Simulation summary

compound, symmetry, system, theory, remark, result, observed
Al3IrTi2, "P6_3/mmc, hexagonal", -, PBEsol+SOC, -, density of states N(E) averaged over approximately EF ± 0.4 eV 0.928 states/eV per atom; maximum atom-resolved spin moment 0.405 μB; maximum absolute local orbital moment 0.017 μB, -
IrMoSi, "Pnma, orthorhombic", "Al incorporated on the Si sublattice, on 1 of 8 sublattice sites", DFT-LDA, -, density of states N(E) averaged over approximately EF ± 0.4 eV 0.699 states/eV per atom, -
Al3NiMg2, "P6_3/mmc, hexagonal", "Ca incorporated on the Mg sublattice, with 8.33% calcium", MS-B86bl, -, density of states N(E) averaged over approximately EF ± 0.4 eV 0.307 states/eV per atom, -
SnGe11, Pmm2, "neutral Sn-on-Ge antisite (site 5 of 7), 24-atom cell", BLYP, -, density of states N(E) averaged over approximately EF ± 0.4 eV 0.046 states/eV per atom, -
NiCoCaSi2, "I-4m2, tetragonal", "neutral Ni on the Si site, 25 atoms per supercell", r2SCAN meta-GGA, -, density of states N(E) averaged over approximately EF ± 0.4 eV 0.617 states/eV per atom, -
6R-CaSi2, -, "neutral vacant Ca site, 24 atoms per supercell", revTPSS, doubtful, density of states N(E) averaged over approximately EF ± 0.4 eV 0.195 states/eV per atom, -
Al2CuTa, "P4/mmm, tetragonal", "neutral Cu on the Al site, 32 atoms per supercell", DFT (PBEsol), -, density of states N(E) averaged over approximately EF ± 0.4 eV 0.309 states/eV per atom, -
GaFe4Ge3, "R3, rhombohedral", "neutral vacant Fe site (next to 6 Fe, 2 Ga and 5 Ge), 32 atoms per supercell", r2SCAN meta-GGA, -, density of states N(E) averaged over approximately EF ± 0.4 eV 0.540 states/eV per atom; spin polarization P close to the Fermi level -33.04 %; net spin magnetisation per cell 29.01 μB; maximum atom-resolved spin moment 2.435 μB, -
Al3Ga2RuSc3, "P31m, trigonal", "neutral Ru self-interstitial, 27 atoms per supercell", r2SCAN meta-GGA, -, density of states N(E) averaged over approximately EF ± 0.4 eV 0.447 states/eV per atom, -
CuNi4La, "F-43m, cubic", "Cd incorporated on the Cu sublattice, on 1 of 4 sublattice sites", rMS-RPBEl, -, density of states N(E) averaged over approximately EF ± 0.4 eV 0.926 states/eV per atom, -
InB4P5, "Imm2, orthorhombic", -, r2SCAN meta-GGA, -, density of states N(E) averaged over approximately EF ± 0.4 eV 0.052 states/eV per atom, -
Heusler AlCo2Nb, -, -, DFT-LDA, -, density of states N(E) averaged over approximately EF ± 0.4 eV 0.712 states/eV per atom; spin polarization P close to the Fermi level -0.83 %; maximum atom-resolved spin moment 0.858 μB; magnetocrystalline anisotropy K per atom (K > 0 for an easy axis) 0.000 meV per atom; magnetocrystalline anisotropy energy density (positive for an easy axis) 0.000 MJ/m³; element-resolved orbital moment for the most magnetic element 0.036 μB, ordered moment = 0.67 μB (for Co)
La2Rh3ZnP4, P-4m2, "neutral Rh vacancy (5-fold site), 30-atom cell", DFT (PBEsol), -, density of states N(E) averaged over approximately EF ± 0.4 eV 0.369 states/eV per atom, -
GaCd3, "Cmcm, orthorhombic", -, DFT-LDA, -, density of states N(E) averaged over approximately EF ± 0.4 eV 0.343 states/eV per atom, -
Al3IrTi, "Pm-3m, cubic", -, DFT-LDA, -, density of states N(E) averaged over approximately EF ± 0.4 eV 0.935 states/eV per atom; maximum atom-resolved spin moment 0.001 μB; spin polarization P close to the Fermi level 11.19 %, -
Zn5Cu4Ba2, "C2/m, monoclinic", "Pt incorporated on the Cu sublattice (next to 2 Cu and 4 Zn), with 25% platinum", rev-vdW-DF2, -, density of states N(E) averaged over approximately EF ± 0.4 eV 0.423 states/eV per atom, -
Pd6Te5S, "R32, rhombohedral", -, DFT (PBEsol), -, density of states N(E) averaged over approximately EF ± 0.4 eV 0.523 states/eV per atom; enthalpy of mixing ΔH_mix from the P63/mmc end members PdTe and PdS 26.23 meV per atom, -
Ti2C, "I4_1/amd, tetragonal", "vanadium incorporated on the Ti sublattice, on 1 of 16 sublattice sites", DFT (PBEsol), -, density of states N(E) averaged over approximately EF ± 0.4 eV 0.553 states/eV per atom, -
Sn3GaIn12, "P4/mmm, tetragonal", "neutral vacant In site (site 1 of 5), 32 atoms per supercell", DFT-LDA, -, density of states N(E) averaged over approximately EF ± 0.4 eV 0.504 states/eV per atom, -
CuPdMg3, "Cmcm, orthorhombic", "neutral vacant Mg site (site 3 of 3), 30 atoms per supercell", HSE06 hybrid DFT, -, density of states N(E) averaged over approximately EF ± 0.4 eV 0.298 states/eV per atom, -
Hf4AlC2Te, P-6m2, -, BLYP, -, density of states N(E) averaged over approximately EF ± 0.4 eV 0.278 states/eV per atom, -
La3CaSe4, "Pm-3m, cubic", "neutral vacant Ca site, 32 atoms per supercell", DFT (PBEsol), doubtful, density of states N(E) averaged over approximately EF ± 0.4 eV 0.463 states/eV per atom, -
Rh2Mg, "Fd-3m, cubic", -, r2SCAN meta-GGA, -, density of states N(E) averaged over approximately EF ± 0.4 eV 0.935 states/eV per atom, -
CuLi2As, "P-3m1, trigonal", "neutral vacant Cu site, 32 atoms per supercell", HSE06 hybrid DFT, -, density of states N(E) averaged over approximately EF ± 0.4 eV 0.087 states/eV per atom, -
Mo2WNb2S10, "Cm, monoclinic", -, OFR2, -, density of states N(E) averaged over approximately EF ± 0.4 eV 0.381 states/eV per atom, -
Al3Rh2Hf3, "P-62m, hexagonal", "Ge incorporated on the Al sublattice, on 1 of 9 sublattice sites", r2SCAN meta-GGA, -, density of states N(E) averaged over approximately EF ± 0.4 eV 0.419 states/eV per atom, -
Ca2RhGeSn, "C2/m, monoclinic", -, HISS, -, density of states N(E) averaged over approximately EF ± 0.4 eV 0.307 states/eV per atom, -
WLi2F6, "P-31m, trigonal", "neutral vacant F site, 27 atoms per supercell", rVV10, -, density of states N(E) averaged over approximately EF ± 0.4 eV 0.894 states/eV per atom, -
HfZrTaSi6, P2, "neutral Hf vacancy, 36-atom cell", r2SCAN meta-GGA, -, density of states N(E) averaged over approximately EF ± 0.4 eV 0.312 states/eV per atom, -
FeMnTi2, "Fm-3m, cubic", "neutral Fe on the Mn site, 32 atoms per supercell", DFT (PBEsol), -, density of states N(E) averaged over approximately EF ± 0.4 eV 0.778 states/eV per atom; spin polarization P close to the Fermi level -19.59 %; net spin magnetisation per cell 2.619 μB; maximum atom-resolved spin moment 0.348 μB, -
HgP2, "P-3m1, trigonal", "neutral vacant P site, 27 atoms per supercell", HSEsol, -, density of states N(E) averaged over approximately EF ± 0.4 eV 0.148 states/eV per atom, -
FeNb3Zr2, "R-3m, rhombohedral", -, HSE12s, -, density of states N(E) averaged over approximately EF ± 0.4 eV 0.646 states/eV per atom, -